{"formula": "HgSeTeZn", "sg": "Cm", "xc": "GGA-PBEsol", "K0 [GPa]": 49}
{"formula": "Y4VP2Se", "sg": "P2/m", "xc": "AM05", "remark": "doubtful: it includes the strain energy of another functional's geometry", "formation energy from the elements [eV atom⁻¹]": -0.9}
{"formula": "VO", "sg": "P4/nmm", "case": "+0.75% shear strain between [100] and [001]", "xc": "HSEsol", "remark": "doubtful: the cell may not be fully relaxed; without LO-TO splitting", "highest phonon wavenumber at q = 0 (without LO–TO splitting) [cm-1]": 536}
{"formula": "CdMgS₃Zn", "sg": "Cm", "xc": "r²SCAN", "highest zone-center phonon frequency of the computed cell [cm-1]": 351.5}
{"formula": "BPd₂", "sg": "Pnnm", "case": "+2% [001] uniaxial strain, lateral dimensions fixed", "xc": "MN15-L", "average DOS within approximately ±0.2 eV of the Fermi level [states/eV per atom]": 0.264}
{"formula": "GeHf₂", "sg": "I4/mcm", "case": "-1% equibiaxial strain in (001)", "xc": "r²SCAN", "remark": "without LO-TO splitting", "highest phonon wavenumber at q = 0 (without LO–TO splitting) [cm-1]": 253}
{"formula": "Zr3Ti2Zn", "sg": "P4/mmm", "xc": "HISS", "K0 [GPa]": 108}
{"formula": "GeIrV", "sg": "F4̄3m", "xc": "LDA (VWN)", "remark": "doubtful: the gap is so narrow that the bands may be inverted", "electron effective mass [m0]": 0.35}
{"formula": "Al₄NP₃", "sg": "R3m", "xc": "r2SCAN-L", "electron effective mass [m0]": 0.23}
{"formula": "CuO₂Sr", "sg": "Cmmm", "xc": "r²SCAN", "a-axis length [Å]": 5.523, "b lattice parameter [Å]": 5.525, "lattice constant c [Å]": 3.449, "crystal density [g/cm3]": 5.780, "average distance from each atom to its closest neighbor [Å]": 2.116, "mean nearest-neighbour (NN) distance of strontium for a coordination number of 8 [Å]": 2.605, "measured": "CuO2Sr (Cmcm): density 5.32 g/cm³ (single crystal, X-ray density)"}
{"formula": "CaIn2PbI6", "sg": "R3", "xc": "HSE", "theoretical VBM–CBM gap [eV]": 3.2}
{"formula": "delafossite AgAlO2", "sg": "R-3m", "case": "+1.6% biaxial strain in the (0001) plane", "xc": "rVV10", "average volume per atom [Å3/atom]": 12, "measured": "unstrained AgAlO2 (P63/mmc): volume 11.09 Å³/atom (diffraction)"}
{"formula": "KIrTe2", "sg": "P63/mmc", "xc": "SCAN", "remark": "doubtful: it includes the strain energy of another functional's geometry", "formation energy from the elements [eV atom⁻¹]": -0.6}
{"formula": "InSbS3", "sg": "Cmc21", "xc": "PBE0", "theoretical VBM–CBM gap [eV]": 1.7}
{"formula": "AsO₄Sb", "sg": "I4₁/a", "xc": "DFT-LDA", "electron effective mass [m0]": 0.57}
{"formula": "Bi₂Hf₃NbP₂", "sg": "P3m1", "xc": "r²SCAN", "average DOS within approximately ±0.2 eV of the Fermi level [states/eV per atom]": 0.338}
{"formula": "HgTe₃Zn₂", "sg": "I2₁2₁2₁", "xc": "r²SCAN", "average volume per atom [Å3/atom]": 28}
{"formula": "Ba₂O₆SnTa", "sg": "P4/mmm", "case": "external pressure of 16 GPa", "xc": "MACE-MPA-0 (machine-learned potential)", "average volume per atom [Å3/atom]": 13}
{"formula": "BaNiPF", "sg": "P4/nmm", "case": "+1.6% biaxial strain in the (001) plane", "xc": "GGA-PBEsol", "average DOS within approximately ±0.2 eV of the Fermi level [states/eV per atom]": 0.404, "E_strain [meV atom⁻¹]": 3.272, "mean biaxial stress (tension positive) [GPa]": 1.601}
{"formula": "GaNiO₃", "sg": "P6₃/mmc", "case": "+1% equibiaxial strain in (112̄0)", "xc": "HSE", "net spin moment [μB per atom]": 0.2}
{"formula": "Ca₃F₃N", "sg": "Pm3̄m", "xc": "DFT-LDA", "K0 [GPa]": 91}
{"formula": "Nb₂O₅", "sg": "Ama2", "xc": "r²SCAN", "remark": "doubtful: the cells may differ in a second way, such as a distortion that only some of them made, so their differences needn't come from the stated change", "highest zone-center phonon frequency of the computed cell [cm-1]": 1016}
{"formula": "AuRhS₂", "sg": "R3̄m", "xc": "MACE-MPA-0 (machine-learned potential)", "average volume per atom [Å3/atom]": 20}
{"formula": "ScMoC2", "sg": "P63/mmc", "xc": "SG4", "remark": "without LO-TO splitting", "highest phonon wavenumber at q = 0 (without LO–TO splitting) [cm-1]": 650}